DFT results

MoVTaO8 (space group Cm, monoclinic), ε_[001] = -2%, uniaxial
functional: PET-OMat-S (machine-learned potential)
E_strain: 2.036 meV atom⁻¹
uniaxial normal stress (compression negative): -2.426 GPa

VTa3O10 (space group P-4, tetragonal)
functional: PBEsol
unit cell dimension a: 6.942 Å
lattice parameter c: 3.960 Å
ρ_calc: 6.559 g cm⁻³
avg. NN distance r_NN: 1.801 Å

gamma-Si3N4 (space group Fd-3m)
functional: PET-OMat-S (machine-learned potential)
mean atomic volume: 8 A^3/atom
measured: Si3N4 (P63/m): volume 10.40 Å³/atom (295 K, diffraction)

Mg4AlNbO8 (space group I-4)
functional: PBE
mean atomic volume: 13 A^3/atom

ordered MoS0.5SeTe0.5 (space group P3m1, trigonal), ε_biax = +1.6% in the (0001) plane, all other strains zero
functional: PBE0@PBE
theoretical VBM–CBM gap: 1.4 eV

wurtzite InAs (space group P6_3mc, hexagonal)
functional: PBE+D4
remark: doubtful
Hill shear modulus: 22.12 GPa
modulus of elasticity (Hill average): 58.40 GPa
elastic stiffness c11: 84.26 GPa
elastic stiffness c12: 46.49 GPa
elastic stiffness c13: 29.56 GPa
elastic stiffness c33: 107.3 GPa
measured: InAs (F-43m): shear modulus 30.5 GPa (isotropic average), Young's modulus 76 GPa (polycrystal)

TiSiO4 (space group Cmmm), +1.5% uniaxial strain along [001]
functional: PBEsol
E_strain: 2.723 meV atom⁻¹
uniaxial normal stress (compression negative): 6.528 GPa

InSc3YN5 (space group Cm, monoclinic), ε_biax = -1% in the (010) plane
functional: PBEsol
electron effective mass: 0.39 m_0

AlCu2Ni (space group R3m, rhombohedral)
functional: EAM (force field)
remark: doubtful: it relaxed to a cell whose proportions differ from the given one's by over 8%; without LO-TO splitting
maximum zone-center phonon frequency (no LO-TO splitting): 285 cm^-1

Cd3Mo (space group Pm-3m, cubic)
functional: PBE
mean atomic volume: 19 A^3/atom

Lu2CdS4 (space group Fd-3m)
functional: LAK
theoretical minimum direct band gap: 1.854 eV
measured: band gap 2.5 eV (powder, 300 K, optical)

ScInN2 (space group R-3m), +3% uniaxial strain along [1-100]
functional: PET-MAD-S 1.6 (machine-learned potential)
E_strain: 10.25 meV atom⁻¹
uniaxial normal stress (compression negative): 8.938 GPa

P2OTe2 (space group P4/nmm, tetragonal)
functional: r2SCAN+rVV10
remark: doubtful
mean density of states in a window of roughly ±0.2 eV centred on E_F: 0.144 states/eV per atom

ordered HfSn0.5Si0.25Ge0.25O4 (space group Pmmm, orthorhombic), ε_[010] = -0.5%, uniaxial
functional: PET-OMat-S (machine-learned potential)
E_strain: 0.303 meV atom⁻¹
uniaxial normal stress (compression negative): -1.609 GPa

half-Heusler NiTiSi
functional: HSEsol
theoretical minimum direct band gap: 1.764 eV

cubic GaAs, ε_[001] = -3%, uniaxial
functional: Tersoff (force field)
remark: without LO-TO splitting
maximum zone-center phonon frequency (no LO-TO splitting): 357 cm^-1
measured: unstrained GaAs (F-43m): highest zone-centre phonon 267.5 cm⁻¹ (zone-centre TO phonon)

TaWCSi (space group R3m, rhombohedral)
functional: LDA
remark: doubtful: it includes the strain energy of another functional's geometry
E_form: -0.2 eV atom⁻¹

ordered YIn0.5Ga0.5O3 (space group P-6m2, hexagonal), 4 GPa
functional: PBEsol
unit cell dimension a: 3.559 Å
lattice parameter c: 11.70 Å
ρ_calc: 5.930 g cm⁻³
avg. NN distance r_NN: 2.042 Å
d_min(Y–first shell): 2.255 Å
largest Y–ligand distance in the first coordination shell: 2.274 Å

GaAl2As3 (space group I-4m2, tetragonal), ε_biax = +3% in the (110) plane
functional: LDA
hole effective mass m_h* harmonically averaged over directions: 0.149 m_0
E_strain: 13.37 meV atom⁻¹
mean in-plane stress σ_∥ (positive = tensile): 3.104 GPa

BiCoTi (space group F-43m, cubic), in the unit cell of ZrCoBi
functional: rSCAN
largest local magnetic moment (spin contribution): 0.251 μ_B

InZr3N4 (space group Pm-3m, cubic)
functional: SevenNet-l3i5 (machine-learned potential)
K_0: 240 GPa

Fe4ErSb12 (space group Im-3, cubic)
functional: PBE
unit cell dimension a: 9.164 Å

GaAlP2 (space group P3m1), on the lattice of GaAlAs2
functional: PBE
elastic stiffness c33: 114.6 GPa
elastic stiffness c44: 36.80 GPa
Poisson's ratio (Hill): 0.129
longitudinal wave velocity of the polycrystalline aggregate: 5.990 km s⁻¹
S-wave velocity of the polycrystalline material: 3.909 km s⁻¹
Debye temperature from elastic constants: 444.3 K

AlIn3Sc3N7 (space group Cm, monoclinic)
functional: r2SCAN
mean atomic volume: 12 A^3/atom

GeSc2Se4, sheet, -1.5% biaxial strain in its plane
functional: r2SCAN+rVV10
avg. NN distance r_NN: 2.613 Å
z_max − z_min of the atomic positions: 10.71 Å
d_min(Ge–first shell): 2.569 Å
largest Ge–ligand distance in the first coordination shell: 2.569 Å

MoReTe4, 2D sheet
functional: SevenNet-0 (machine-learned potential)
remark: doubtful: it relaxed to a cell whose proportions differ from the given one's by over 8%; without LO-TO splitting
maximum zone-center phonon frequency (no LO-TO splitting): 195 cm^-1

ordered PtGe0.5Si0.5 (space group P2_1, monoclinic), in the unit cell of Ni2GeSi
functional: PBE
mean density of states in a window of roughly ±0.2 eV centred on E_F: 0.280 states/eV per atom

Co3Zr3Ge2Si (space group P-6, hexagonal)
functional: r2SCAN
remark: doubtful: it includes the strain energy of another functional's geometry
E_form: -0.7 eV atom⁻¹

In6Se7 (space group P2_1/m, monoclinic), 3 GPa
functional: PBEsol
mean atomic volume: 24 A^3/atom
measured: In6Se7 (P21) at ambient pressure: volume 25.55 Å³/atom (diffraction)

Ta3CB2 (space group Amm2, orthorhombic)
functional: r2SCAN+rVV10
mean density of states in a window of roughly ±0.4 eV centred on E_F: 0.361 states/eV per atom

WMoS4 (space group P-3m1), +1% biaxial strain in the (0001) plane
functional: PBE+D3(BJ)
mean atomic volume: 18 A^3/atom

Si11C (space group Pm, monoclinic), ε_biax = -1% in the (001) plane
functional: LDA
mean density of states in a window of roughly ±0.4 eV centred on E_F: 0.066 states/eV per atom